| compound | space group | functional | mean atomic volume [Å3/atom] | expt. |
|---|---|---|---|---|
| alpha-CsPbI3 | Pm-3m | SevenNet-0 (machine-learned potential) | 52.4 | CsPbI3 (Pnma): volume 47.46 Å³/atom (295 K, diffraction) |
| ZrGeO4 (zirconium orthogermanate) | Cmmm, #65 | rigid-ion Morse (force field) | 11.1 | ZrGeO4 (I41/a): volume 10.41 Å³/atom (diffraction) |